1. Ir₃Ni₂Cu (P3m1, no. 156): DFT-PBEsol crystal density 16.52 g cm⁻³, average nearest-neighbour interatomic distance 2.547 Å, length of lattice vector a 2.662 Å, c-axis lattice parameter 12.41 Å, mean Ir-site bond distance (CN = 12) 2.635 Å
2. CsRbAg₆Te₄ (C2/m, no. 12), [001] axis strained uniaxially by -1.6%: DFT-PBEsol volume 35.6 Å³ per atom
3. In3Ga4Sb3As4 (R3m), -3% biaxial strain in the (10-10) plane: DFT (r2SCAN) strain energy Es 18.68 meV/atom, mean in-plane stress (negative in compression) -3.637 GPa
4. WCoNi₂Al₄ (P4/mmm, no. 123): DFT (r2SCAN) magnetic moment 0.21 μB/atom
5. SrPt4Sn (F-43m): PET-OMAD-S (machine-learned potential) (remark: without LO-TO splitting) highest-frequency Γ mode without LO–TO splitting 217 cm-1
6. C₈H₇Cl₄N₂O₂ (P2₁/m, no. 11), pressurized to 4.5 GPa: r2SCAN+rVV10 volume 9.9 Å³ per atom [expt.: C8H7Cl4N2O2 (P21/m) at ambient pressure: volume = 11.99 Å³/atom (100 K, diffraction)]
7. Sn2BiNbO6 (R3): r2SCAN+rVV10 formation energy per atom -1.85 eV atom⁻¹
8. Ni₂Al₃ (I4/mmm, no. 139), [100] axis strained uniaxially by -1.2%: DFT (r2SCAN) volume 12.4 Å³ per atom
9. Li2CuAsS4 (Pc): LC-ωPBE calculated E_gap 7.51 eV
10. Sr₂Ga₂O₅ (Immm, no. 71): DFT (r2SCAN) calculated E_gap 2.66 eV
11. V₃Cr₃RhGa (R3, no. 146): MGGAC (remark: doubtful: a missing or small moment may come from starting with too little spin, or none) DOS within ~0.2 eV of EF 1.366 states/eV per atom
12. TmMn2Sn2 (I4/mmm): LDA+U magnetic moment 1.10 μB/atom
13. Zn₃Hg₂S₄Te (Imm2, no. 44), (001) in-plane biaxial strain of +1.6%: mBEEF calculated Eg^dir 0.479 eV
14. Nb₂O₅ (C2/m, no. 12), [001]–[010] shear strain: +4.5%: hybrid DFT (HSE06) average nearest-neighbour interatomic distance 1.843 Å, shortest O–neighbor distance in the first coordination shell 1.805 Å, longest O–neighbour distance in the first coordination sphere 1.899 Å
15. BaNiSe₃ (P6₃/mmc, no. 194): DFT (LDA) DOS within ~0.2 eV of EF 0.764 states/eV per atom
16. VPd₃ (Pm3̄m, no. 221), (001) in-plane biaxial strain of -0.5%: PBEsol+DMFT largest long-lived d-shell local moment in the paramagnetic state 1.686 Bohr magnetons, largest instantaneous d-shell moment m_inst 2.413 Bohr magnetons, quasiparticle mass enhancement 1/Z 2.555
17. scheelite-type PbWO₄ (I4₁/a, no. 88), [001] axis strained uniaxially by -0.5%: DFT-PBEsol effective mass of electrons 0.96 m₀
18. Nb₃VCrN₅ (R3m, no. 160): PBEsol+DMFT largest long-lived d-shell local moment in the paramagnetic state 2.528 Bohr magnetons, largest instantaneous d-shell moment m_inst 2.832 Bohr magnetons
19. Fe7AlN2 (P4/mmm): DFT-PBEsol volume 10.1 Å³ per atom
20. Mg₂Hg₂ZnTe₅ (R3m, no. 160): PET-MAD-S 1.6 (machine-learned potential) (remark: without LO-TO splitting) highest-frequency Γ mode without LO–TO splitting 211 cm-1
21. CsPbInCl6 (P312), +1.5% biaxial strain in the (0001) plane, other dimensions held: hybrid DFT (HSE06) calculated Eg^dir 4.894 eV, strain energy Es 1.813 meV/atom, mean in-plane stress (negative in compression) 0.572 GPa
22. GaPd6Te (P4/mmm): hybrid DFT (HSE06) DOS within ~0.2 eV of EF 0.325 states/eV per atom, modulus of rigidity (Hill average) 47.02 GPa, VRH Young's modulus 128.4 GPa, C11 211.0 GPa, C12 130.5 GPa, C13 135.8 GPa
23. Ba₂PtCuSb₂ (P6̄m2, no. 187), (0001) in-plane biaxial strain of +1.5%: TASK calculated E_gap 0.00 eV
24. Rb₂AgNbO₄ (I4̄2m, no. 121), keeping the Rb₂KNbO₄ lattice: DFT-PBEsol average nearest-neighbour interatomic distance 2.183 Å, mean Ag-site bond distance (CN = 4) 2.640 Å
25. MoSe₂ (P2₁/m, no. 11): r2SCAN+D3(BJ) crystal density 6.607 g cm⁻³, average nearest-neighbour interatomic distance 2.531 Å, length of lattice vector a 5.937 Å, lattice parameter b 3.284 Å, c-axis lattice parameter 6.549 Å, β (conventional cell) 91.61 ° [expt.: MoSe2 (P63/mmc): density = 6.9 g/cm³]
26. FeGe₂SeTe₂ (Immm, no. 71): DFT (r2SCAN) (remark: not the ground state) crystal density 6.271 g cm⁻³, average nearest-neighbour interatomic distance 2.777 Å, length of lattice vector a 4.025 Å, lattice parameter b 5.812 Å, c-axis lattice parameter 12.12 Å, mean Fe-site bond distance (CN = 6) 2.826 Å
27. ZnSe (P6₃/mmc, no. 194): optB88-vdW DOS within ~0.2 eV of EF 0.143 states/eV per atom, modulus of rigidity (Hill average) 16.61 GPa, VRH Young's modulus 46.38 GPa, C11 107.5 GPa, C12 67.13 GPa, C13 47.65 GPa [expt.: ZnSe (F-43m): shear modulus = 29.1 GPa, Young's modulus = 70.3 GPa (polycrystal, CVD material)]
28. Nb (Im-3m): DFT (r2SCAN) (remark: doubtful) modulus of rigidity (Hill average) 27.51 GPa, polycrystalline Poisson's ratio ν (Hill average) 0.426, aggregate compressional wave velocity VP 4.990 km s⁻¹, isotropic aggregate VS 1.791 km s⁻¹, Debye characteristic temperature from elastic data 231.2 K [expt.: shear modulus = 38 GPa (bcc), Poisson's ratio = 0.38 (annealed), longitudinal speed of sound = 5068 m/s, or 5.068 km/s (293 K), transverse speed of sound = 2100 m/s (bcc), Debye temperature = 277 K (calorimetric, low-temperature specific heat)]
29. SbScO₃ (R3m, no. 160): DFT (r2SCAN) (remark: doubtful) hole effective mass (harmonic mean over directions) 1.730 m₀
30. AlRu₇ (P2/m, no. 10): DFT-PBEsol volume 13.5 Å³ per atom
31. ordered Mg₀.₂Cd₀.₈O (I4/m, no. 87), uniaxial strain ∥ [100]: +2%, transverse dimensions constant: hybrid DFT (HSE06) calculated E_gap 1.18 eV
32. Pd10InHgSe2 (I4/mmm), -2% biaxial strain in the (001) plane: OFR2 calculated E_gap 0.00 eV